{"compound": "tetragonal YOF", "space_group": "P4/nmm", "method": "DFT-HSE06", "atomic volume [Å³/atom]": 13.3, "observed": "YOF (R-3m): volume = 13.10 Å³/atom (diffraction)"}
{"compound": "CuFeO(PO4)", "space_group": "C2/c", "method": "r²SCANh", "atomic volume [Å³/atom]": 10.7, "observed": "CuFeO(PO4) (Pnma): volume = 10.77 Å³/atom (diffraction)"}
{"compound": "tetragonal NaMgSi", "space_group": "P4/nmm, #129", "method": "DFT-PBE", "atomic volume [Å³/atom]": 23.6}
{"compound": "monoclinic Fe(OH)2", "space_group": "P21, #4", "method": "r²SCAN+U+rVV10", "atomic volume [Å³/atom]": 8.0, "observed": "Fe(OH)2 (Cmcm): volume = 7.45 Å³/atom (diffraction)"}
{"compound": "rhombohedral SrMgSe2", "space_group": "R-3m, #166", "method": "DFT-r2SCAN", "atomic volume [Å³/atom]": 25.4}
{"compound": "tetragonal Ta4Nb2FeNi2", "space_group": "I4/mcm, #140", "method": "DFT-r2SCAN", "atomic volume [Å³/atom]": 15.4}
{"compound": "rhombohedral SrTiF6", "space_group": "R-3m, #166", "method": "DFT-HSE06", "atomic volume [Å³/atom]": 13.2}
{"compound": "MgFeSn6O8", "space_group": "C2/m", "system": "no spin", "method": "r²SCAN+rVV10", "atomic volume [Å³/atom]": 14.9}
{"compound": "monoclinic BaAl4S7", "space_group": "Cm, #8", "method": "r²SCANh", "atomic volume [Å³/atom]": 22.8, "observed": "BaAl4S7 (Pmn21): volume = 22.61 Å³/atom (293 K, diffraction)"}
{"compound": "monoclinic TiFe6Ga6", "space_group": "C2/m, #12", "method": "DFT-r2SCAN", "atomic volume [Å³/atom]": 13.7}
{"compound": "triclinic LuHfHO3", "space_group": "P-1, #2", "method": "DFT-r2SCAN", "atomic volume [Å³/atom]": 12.1}
{"compound": "cubic K2Cd3Sn2", "space_group": "I213, #199", "system": "spin-paired calculation", "method": "DFT-r2SCAN", "atomic volume [Å³/atom]": 37.3}